Calculated properties

When cubic Al3In (#221) is calculated with r2SCAN meta-GGA, the density is 4.41 g/cc, the formation energy ΔE_cp relative to the most competing phases is 176 meV atom⁻¹, the E_coh per atom is 3.12 eV/atom and the density of states at the Fermi level is 0.39 per eV per atom.
We ran r2SCAN meta-GGA on rhombohedral TlCsO2 (#166) and found that its magnetic moment is 0.00 Bohr magnetons per atom.
When TiIn (P4/mmm) is calculated with DFT (PBE), the volume is 19.3 Å^3/atom.
We ran Boltzmann equation in PBEsol on tetragonal MgKAs (#129) (temperature: 300) and found that its average lattice thermal conductivity at 300 K from the Boltzmann transport equation (PBEsol) is 3.85 W/(m K), its smallest principal value of the PBEsol BTE lattice thermal conductivity tensor at 300 K is 1.61 W/(m K), its lattice thermal conductivity anisotropy κ_max/κ_min at 300 K (PBEsol, BTE) is 3.09, its average fractional linewidth Γ/ω at T = 300 K from the phonon BTE with PBEsol force constants is 1.5 % and its relative contribution of phonon coherences to the lattice thermal conductivity at 300 K (BTE, PBEsol) is 2 %.
When hexagonal BeCaSi (#187) is calculated with linear response in PBEsol, the electron-phonon coupling parameter λ_el-ph is 0.38.
We ran r2SCAN meta-GGA on cubic ZrMgF6 (remark: without LO-TO splitting) and found that its ω_max(Γ) is 656 cm-1.
We ran r2SCAN meta-GGA on tetragonal Ca2SbH2 (#139) and found that its E_f is -0.87 eV/atom.
When half-Heusler RhThSb is calculated with r2SCAN+rVV10, the magnetic moment is 0.00 Bohr magnetons per atom.
When trigonal SnCs2F6 (#164) is calculated with r2SCAN+rVV10 (remark: without LO-TO splitting), the ω_max(Γ) is 561 cm-1.
We ran r2SCAN+D4 on monoclinic YOI (#12) and found that its density is 4.90 g/cc and its formation energy ΔE_cp relative to the most competing phases is 26 meV atom⁻¹.
We ran phonons alone in r2SCAN, at 300 K on hexagonal Hg3Li (#194) and found that its electron MFP at 300 K from r²SCAN is 4.8 nm.
When wurtz-stannite MgCu2SiS4 is calculated with r2SCAN meta-GGA, the magnetic moment is 0.00 Bohr magnetons per atom.
We ran HSE06 hybrid DFT on cubic BeHg3Te4 (#215) and found that its computed E_g^dir is 0.92 eV.
When A15 AlMo3 (#223) is calculated with isotropic Eliashberg theory in PBEsol, the T_c (isotropic Migdal–Eliashberg) is 0.0 K. In experiments on it, the superconducting temperature is 0.58 K.
When cubic perovskite PbRbI3 is calculated with r2SCAN+rVV10, the electron DOS mass is 0.73 m0, the lightest principal electron mass is 0.21 m0, the largest principal value of the conduction-band effective mass tensor is 0.21 m0, the interband spacing to the next-higher band at the electron band edge is 0.00 eV, the hole DOS mass is 0.14 m0 and the m_h* along the lightest direction is 0.15 m0.
When elpasolite Cs2KAlF6 (Fm-3m) is calculated with r2SCAN meta-GGA (remark: without LO-TO splitting), the ω_max(Γ) is 553 cm-1.